- rocksalt TiN in Fm-3m, No. 225, +1% uniaxial deformation along [111]: RPBE mean atomic volume 10 A^3/atom; vs measured: unstrained TiN (Fm-3m): volume = 9.51 Å³/atom (diffraction)
- Ga in Cmce, No. 64: PBEsol (remark: doubtful: the k-mesh, or the interpolation on it, may be too coarse) bulk resistivity at room temperature 13 micro-ohm cm; vs measured: resistivity = 14.9 μΩ cm (293 K)
- TaWMoAs3 in P3m1, No. 156: r²SCAN electronic DOS in a window of about ±0.2 eV centered on the Fermi energy 0.510 states/eV per atom, isotropic shear modulus μ (Hill approximation) 113.1 GPa, VRH-averaged elastic modulus E 284.6 GPa, elastic constant C11 280.1 GPa, elastic constant C12 113.5 GPa, elastic constant C13 156.6 GPa
- D022 InPd3: r²SCAN mean atomic volume 16 A^3/atom
- Mg3InC in Pm-3m, No. 221: r²SCAN electronic DOS in a window of about ±0.2 eV centered on the Fermi energy 0.305 states/eV per atom, isotropic shear modulus μ (Hill approximation) 43.16 GPa, VRH-averaged elastic modulus E 106.6 GPa, elastic constant C11 122.4 GPa, elastic constant C12 39.50 GPa, elastic constant C44 44.36 GPa
- body-centered cubic Au: PBEsol a-axis lattice constant 3.242 angstrom, calculated density 19.20 g cm⁻³, mean distance to the closest neighbouring atom 2.807 angstrom, average distance between Au and its 8 nearest neighbours 2.807 angstrom; vs measured: Au (fcc, Fm-3m): density = 19.28 g/cm³ (293 K, X-ray diffraction)
- Mg8PbGe3 in Pm-3m, No. 221: PET-OMAD-S (machine-learned potential) isotropic shear modulus μ (Hill approximation) 32.13 GPa, VRH-averaged elastic modulus E 78.14 GPa, frequency of the highest optical mode at Γ in the computed cell 307.3 cm^-1, formation energy referenced to the Fm-3m phases of Mg2Pb and Mg2Ge 16.46 meV/atom, Poisson's ratio (Voigt–Reuss–Hill average) 0.216, vL (polycrystal) 4.841 km/s
- zircon (ZrSiO4): PBEsol a-axis lattice constant 6.618 angstrom, c-axis lattice parameter 5.986 angstrom, calculated density 4.644 g cm⁻³, mean distance to the closest neighbouring atom 1.715 angstrom; vs measured: a = 6.61, c = 6.01 Å (zircon), density = 4.68 g/cm³ (zircon (high))
- rutile OsO2: PET-OMAD-S (machine-learned potential) elastic constant C44 90.41 GPa, Poisson's ratio (Voigt–Reuss–Hill average) 0.369
- CsCl-type YAg: r²SCAN mean atomic volume 24 A^3/atom; vs measured: volume = 23.52 Å³/atom (diffraction)
- sphalerite (ZnS), pressurized to 7.5 GPa: PBEsol B0 111 GPa; vs measured: ZnS (β, F-43m) at ambient pressure: bulk modulus = 76.6 GPa
- zincblende CdSe in F-43m, No. 216, pressurized to 4 GPa: LDA+SOC mean atomic volume 26 A^3/atom; vs measured: CdSe (P63mc) at ambient pressure: volume = 28.05 Å³/atom (diffraction)